Calculated properties

| Crystal | Space group | System | Method | Remark | Maximum zone-center phonon frequency (no LO-TO splitting) [cm⁻¹] | observed |
|---|---|---|---|---|---|---|
| RbCuTiN2 | P-4m2 | - | PET-OMat-S+D3(BJ) (machine-learned potential) | without LO-TO splitting | 537 | - |
| BN | F-43m | +1.2% uniaxial strain along [110] | DFT-PBE | without LO-TO splitting | 1029 | unstrained BN (F-43m): highest zone-centre phonon = 1054 cm⁻¹ |
| SnIn3 | Cmmm, No. 65 | +1.5% biaxial strain in (010), no Poisson relaxation | DFT (LDA) | without LO-TO splitting | 110 | - |
| ZnSnAl4O8 | C2/m | - | SevenNet-l3i5 (machine-learned potential) | without LO-TO splitting | 650 | - |
| CaRb2H4 | I4/mmm, No. 139 | biaxially strained by -3% in the (110) plane | rVV10 | without LO-TO splitting | 1225 | - |
| NbZrBa2O6 | P4/mmm, No. 123 | - | DFT-PBE | without LO-TO splitting | 616 | - |
| Al2NiRh | P4/mmm, No. 123 | - | MACE-MPA-0 (machine-learned potential) | without LO-TO splitting | 367 | - |
| Y3Na3Se5S | Cm, No. 8 | 2 GPa | DFT-r2SCAN | without LO-TO splitting | 252 | - |
| D022 VAl3 | I4/mmm | +3.6% biaxial strain in the (001) plane | DFT-PBEsol | without LO-TO splitting | 338 | - |
| GaScCaC2 | P-4m2, No. 115 | - | DFT-PBEsol | without LO-TO splitting | 488 | - |
| rocksalt TiN | Fm-3m, No. 225 | uniaxial strain ∥ [001]: -3% | GFN1-xTB (tight binding) | without LO-TO splitting | 366 | - |
| In2TlP3 | P3m1, No. 156 | uniaxial [1-100] strain of +4.5%, laterally clamped | SevenNet-l3i5 (machine-learned potential) | without LO-TO splitting | 313 | - |